First-principles data

Mg2PdO3 (Immm), +2.25% shear strain between [100] and [010] by r²SCAN => D(E) averaged from about 0.2 eV below to about 0.2 eV above E_F 0.579 states/eV per atom, energy relative to the unstrained structure 1.388 meV/atom, tangential stress 1.957 GPa
body-centered tetragonal indium by r2SCAN+D3(BJ) => cell volume per atom 25.5 Å³ per atom; vs measured: volume 26.02 Å³/atom (diffraction)